First-principles data

tetragonal Ba2MgBiN [P4/mmm] | r2SCAN+rVV10 | mean atomic volume 28 Å³/atom
monoclinic Ca2YOsO6 [P2_1/c] | r2SCAN meta-GGA | mean atomic volume 13 Å³/atom
Sr4Bi3 [I-43d] | DFT (PBE) | mean atomic volume 38 Å³/atom [experiment: volume 36.81 Å³/atom (diffraction)]
Pd2Se3S [P21] | HSE06 hybrid DFT | computed bandgap 0.7 eV
NaAgPdF6 [P312] | r2SCAN+rVV10 | computed bandgap 1.0 eV
hexagonal CsLiPt [P6_3/mmc] | HSE06 hybrid DFT | computed smallest valence-to-conduction band separation at the same k-point 1.18 eV
monoclinic Cd2Mn3O8 [C2/m] | r2SCAN+rVV10 | computed smallest valence-to-conduction band separation at the same k-point 1.95 eV
tetragonal Ti5In3 [P4/mmm] | r2SCAN meta-GGA | mean atomic volume 19 Å³/atom